Simulation summary

Measurements on unstrained ZrAs (hexagonal, P63/mmc) find a = 3.8, c = 12.87 Å.
Q: What does DFT (PBEsol) give for TiP-type ZrAs [P63/mmc] (-1% biaxial strain in the (0001) plane)?
A: The unit cell dimension a is 3.743 Å, the lattice constant c is 12.95 Å, the crystal density is 7.021 g/cm³, the mean nearest-neighbor separation is 2.669 Å, the minimum distance from Zr to its nearest neighbors is 2.637 Å and the distance from Zr to its farthest first-shell neighbor is 2.766 Å.

As measured, unstrained Li2S (Fm-3m) has a density of 1.66 g/cm³. As measured, unstrained Li2S (anti-fluorite, Fm-3m) has a = 5.72 Å (298 K).
Q: What does DFT (PBEsol) give for antifluorite dilithium sulfide (-2.4% (111) biaxial strain)?
A: The unit cell dimension a is 5.586 Å, the crystal density is 1.752 g/cm³, the mean nearest-neighbor separation is 2.405 Å, the minimum distance from S to its nearest neighbors is 2.405 Å, the distance from S to its farthest first-shell neighbor is 2.460 Å and the lattice strain perpendicular to the (111) planes is 1.083 %.

When unstrained CaO (Fm-3m) is measured, the density is 3.37 g/cm³ (298 K). When unstrained CaO (NaCl type, Fm-3m) is measured, a = 4.812 Å.
Task: estimate the DFT (PBEsol) result for rock-salt burnt lime [Fm$\bar{3}$m] (under uniaxial strain of +0.8% in the [111] direction).
Answer: unit cell dimension a 4.783 Å, crystal density 3.404 g/cm³, mean nearest-neighbor separation 2.392 Å, minimum distance from Ca to its nearest neighbors 2.392 Å, distance from Ca to its farthest first-shell neighbor 2.392 Å and strain averaged over the two transverse directions -0.179 %

Experiment gives YOF (R-3m) a = 3.82, c = 18.97 Å and a density of 5.23 g/cm³ (rhombohedral, powder, X-ray density, X-ray diffraction).
Q: What does DFT (PBEsol) give for trigonal yttrium oxide fluoride?
A: The unit cell dimension a is 3.774 Å, the lattice constant c is 18.81 Å, the crystal density is 5.322 g/cm³ and the mean nearest-neighbor separation is 2.304 Å.

Task: estimate the PBE+D3(BJ) result for GeSiC2 [P-6m2].
Answer: unit cell dimension a 3.164 Å, lattice constant c 6.677 Å, crystal density 3.579 g/cm³, mean nearest-neighbor separation 1.827 Å, minimum distance from Si to its nearest neighbors 1.827 Å and distance from Si to its farthest first-shell neighbor 1.827 Å

As measured, GaP (F-43m) has a = 5.451 Å (cubic, 300 K) and a density of 4130 kg/m³ (cubic -43m).
Q: What does DFT (PBEsol) give for cubic gallium monophosphide?
A: The unit cell dimension a is 5.436 Å, the crystal density is 4.163 g/cm³, the mean nearest-neighbor separation is 2.354 Å, the minimum distance from Ga to its nearest neighbors is 2.354 Å and the distance from Ga to its farthest first-shell neighbor is 2.354 Å.

When CaTe (Fm-3m) is measured, a = 6.34 Å (rock-salt, 298 K) and the density is 4.33 g/cm³ (B1).
Task: estimate the DFT (PBEsol) result for rock-salt CaTe [Fm-3m].
Answer: unit cell dimension a 6.300 Å, crystal density 4.455 g/cm³, mean nearest-neighbor separation 3.150 Å and average bond length from Ca to its 6 closest atoms 3.150 Å

Task: estimate the DFT (PBEsol) result for ZrRuSb [F$\bar{4}$3m].
Answer: unit cell dimension a 6.271 Å, crystal density 8.460 g/cm³ and mean nearest-neighbor separation 2.715 Å

Q: What does DFT (r2SCAN) give for Ge$_3$Si [P$\bar{4}$m2]?
A: The unit cell dimension a is 3.967 Å, the lattice constant c is 5.600 Å, the crystal density is 4.635 g/cm³, the mean nearest-neighbor separation is 2.418 Å, the minimum distance from Si to its nearest neighbors is 2.409 Å and the distance from Si to its farthest first-shell neighbor is 2.409 Å.

Measurements on TaV2 (Fd-3m) find a = 7.16 Å (MgCu2 type, neutron diffraction).
Q: What does DFT (PBEsol) give for C15 TaV2 [Fd-3m]?
A: The unit cell dimension a is 7.050 Å, the crystal density is 10.72 g/cm³ and the mean nearest-neighbor separation is 2.636 Å.

As measured, LaSe (Fm-3m) has a = 6.06 Å (diffraction).
Task: estimate the DFT (PBEsol) result for rock-salt lanthanum monoselenide [Fm$\bar{3}$m].
Answer: unit cell dimension a 6.020 Å, crystal density 6.634 g/cm³ and mean nearest-neighbor separation 3.010 Å

Q: What does DFT (r2SCAN) give for W$_2$CSi [Pmm2]?
A: The unit cell dimension a is 2.838 Å, the b lattice parameter is 3.007 Å, the lattice constant c is 6.128 Å, the crystal density is 12.95 g/cm³ and the mean nearest-neighbor separation is 2.282 Å.

Experiment gives unstrained TiC (cubic, Fm-3m) a density of 4.92 g/cm³ (theoretical). Experiment gives unstrained TiC (face-centred cubic, Fm-3m) a = 4.328 Å.
Q: What does DFT (PBEsol) give for B1 titanium(IV) carbide (under uniaxial strain of -1.5% in the [111] direction)?
A: The unit cell dimension a is 4.283 Å, the crystal density is 5.065 g/cm³, the mean nearest-neighbor separation is 2.141 Å, the minimum distance from C to its nearest neighbors is 2.141 Å, the distance from C to its farthest first-shell neighbor is 2.141 Å and the strain averaged over the two transverse directions is 0.375 %.

Experimentally, unstrained MgH2O2 (CdI2 type (C6), P-3m1) has a = 3.12, c = 4.73 Å. Experimentally, unstrained MgH2O2 (hexagonal, P-3m1) has a density of 2.36 g/cm³ (298 K).
Task: estimate the PBE+D3(BJ) result for brucite MgH$_2$O$_2$ [P$\bar{3}$m1] (under uniaxial strain of +1% in the [11$\bar{2}$0] direction).
Answer: unit cell dimension a 3.154 Å, lattice constant c 4.579 Å, crystal density 2.439 g/cm³, mean nearest-neighbor separation 1.191 Å and strain averaged over the two transverse directions -0.199 %

Q: What does DFT (PBEsol) give for K [Fm-3m] (remark: doubtful)?
A: The unit cell dimension a is 6.571 Å and the mean nearest-neighbor separation is 4.646 Å.

Task: estimate the DFT (PBEsol) result for TiMoC [I$\bar{4}$m2].
Answer: unit cell dimension a 4.227 Å, lattice constant c 8.486 Å, crystal density 6.828 g/cm³ and mean nearest-neighbor separation 2.032 Å